Computed values

ordered CaSn₀.₅Ge₀.₅Te₂ (P2/m) was studied in DFT (r2SCAN), where its calculated lowest direct band-gap energy E_dir equals 1.345 eV. Within DFT (r2SCAN), Li₆YLuP₄ (C2/m) (in the unit cell of Li₆YLuAs₄) is found to have a calculated lowest direct band-gap energy E_dir of 0.714 eV. Within evGW0@r2SCAN, NaScS₂ (R3̄m) (in the unit cell of NaAlS₂) is found to have a calculated lowest direct band-gap energy E_dir of 4.396 eV. CsLuSe₂ (P6₃/mmc) (in the unit cell of CsLuS₂) was studied in r2SCAN+D3(BJ)-ATM, where its calculated lowest direct band-gap energy E_dir equals 2.768 eV. CdHg2S3 (P3m1) was studied in hybrid DFT (HSE06), where its calculated lowest direct band-gap energy E_dir equals 0.851 eV. Hg₂Mg₄SeTe₅ (P3m1) was studied in B3PW91, where its calculated lowest direct band-gap energy E_dir equals 1.054 eV. rutile-type SiO₂ (ε_[100] = -1%, uniaxial) was studied in B1WC, where its calculated lowest direct band-gap energy E_dir equals 7.380 eV. When unstrained SiO2 (P42/mnm) is measured, the optical gap is 8.75 eV (single crystal, 290 K, optical absorption threshold). Within r2SCAN+D3(BJ)-ATM, Y₂ZnTiO₆ (R3̄) is found to have a calculated lowest direct band-gap energy E_dir of 3.565 eV. Within r2SCAN0, InAlSe₃ (C2/m) (at 6 gigapascals) is found to have a calculated lowest direct band-gap energy E_dir of 2.250 eV. Sn₃SeS₅ (R3) (ε_[112̄0] = -2.25%, uniaxial) was studied in QSGW, where its calculated lowest direct band-gap energy E_dir equals 2.571 eV. LaGaSe2 (P21) was studied in PBE0, where its calculated lowest direct band-gap energy E_dir equals 1.870 eV. ordered Cs₀.₂₅Rb₀.₂₅K₀.₅Cl (P2/m) was studied in hybrid DFT (HSE06), where its calculated lowest direct band-gap energy E_dir equals 6.177 eV, its modulus of rigidity (Hill average) equals 8.11 GPa, its Young's modulus E in the Hill approximation equals 20.66 GPa, its Poisson's ratio from the Hill-averaged bulk and shear moduli equals 0.274, its longitudinal wave speed cL in a polycrystal equals 3.209 km s⁻¹ and its transverse wave speed cT in a polycrystalline solid equals 1.790 km s⁻¹. Within mBEEF, YScO₄ (Cm) is found to have a calculated lowest direct band-gap energy E_dir of 4.170 eV. Rb3ReO4 (I-42m) (on the lattice of Cs3ReO4) was studied in r2SCAN0, where its calculated lowest direct band-gap energy E_dir equals 4.279 eV. Within DFT (LDA), CuPt-ordered InAlP2 (R3m) (-2% biaxial strain in the (0001) plane) is found to have a calculated lowest direct band-gap energy E_dir of 1.380 eV. Experiment gives Al0.5In0.5P (alloy, F-43m) a smallest direct gap of 2.61 eV (film, 6e+17 carriers per cm³, p-type cladding layer in laser structure, photoreflectance). Be₄IrAl (F4̄3m) was studied in hybrid DFT (HSE06), where its calculated lowest direct band-gap energy E_dir equals 1.459 eV.